Q: What does LDA give for MgTe in P63/mmc (at 6 GPa)?
A: The atomic volume is 27.2 Å³/atom.
Experimentally, MgTe (P63mc) at ambient pressure has a volume of 32.42 Å³/atom (diffraction).

Q: What does LDA give for monoclinic Mn2Ni4ZnGe in C2/m, monoclinic (+1.2% uniaxial strain parallel to [001])?
A: The DOS within ~0.2 eV of EF is 0.507 states/eV per atom, the spin polarisation in the vicinity of the Fermi level is -5.36 % and the maximum spin magnetic moment on a single atom is 3.451 μB.

Q: What does PBE give for SnWO5 in I4mm?
A: The calculated lowest direct band-gap energy E_dir is 2.197 eV.

Q: What does PET-OMat-S (machine-learned potential) give for orthorhombic TiCoNi2Si8 in Cmmm, orthorhombic?
A: The E_f is -0.25 eV per atom.

Q: What does PBEsol give for cubic K2TaVO6 in Fm-3m, cubic?
A: The E_f is -2.45 eV per atom.

Q: What does PET-MAD-S 1.6 (machine-learned potential) give for tetragonal TaNiAl2 in I-4m2, tetragonal (+1% uniaxial strain parallel to [110])?
A: The strain energy per atom is 1.448 meV per atom and the uniaxial stress (tension positive) is 3.099 GPa.

Q: What does PBEsol give for FeCoPtNi in Pmmm (+1.6% biaxial strain in the (010) plane)?
A: The largest Co–ligand distance in the first coordination shell is 2.611 Å and the relative change in the (010) interplanar spacing is -1.914 %.

Task: estimate the PBE+rVV10L result for orthorhombic ScNbO4 in Pmn2_1, orthorhombic (lattice fixed to that of YNbO4) (remark: doubtful).
Answer: hole effective mass (harmonic mean over directions) 2.308 m0

Task: estimate the SevenNet-l3i5 (machine-learned potential) result for orthorhombic TaNbN2 in Pmma, orthorhombic (remark: without LO-TO splitting).
Answer: maximum zone-center phonon frequency (no LO-TO splitting) 693 cm⁻¹

Task: estimate the PBE result for tetragonal LaAlO3 in I4/mcm, tetragonal (+3% uniaxial strain parallel to [001]).
Answer: lowest zone-center optical phonon frequency (negative if imaginary) 27.24 cm⁻¹

Task: estimate the PBEsol result for L10 FeNi in P4/mmm, tetragonal.
Answer: total magnetic moment per atom 1.60 μB per atom
Measurements on FeNi (alloy, Fm-3m) find a saturation moment per atom of 1.64 μB (magnetic induction).

Q: What does PBE give for tetragonal Sr2HfZrO6 in P4mm, tetragonal (remark: doubtful: it includes the strain energy of another functional's geometry)?
A: The E_f is -3.48 eV per atom.

Task: estimate the PBEsol result for antiperovskite Fe3NiN.
Answer: maximum spin magnetic moment on a single atom 2.114 μB

Task: estimate the MACE-MPA-0 (machine-learned potential) result for tetragonal Ti4IrPd3 in P4/mmm, tetragonal.
Answer: atomic volume 15.6 Å³/atom

Q: What does r²SCAN give for tetragonal Sr6CN2Se in P4/mmm, tetragonal?
A: The hole effective mass (harmonic mean over directions) is 0.234 m0.

Q: What does MACE-MPA-0 (machine-learned potential) give for cubic Lu3LaB in Pm-3m, cubic?
A: The lowest zone-center optical phonon frequency (negative if imaginary) is -42.46 cm⁻¹.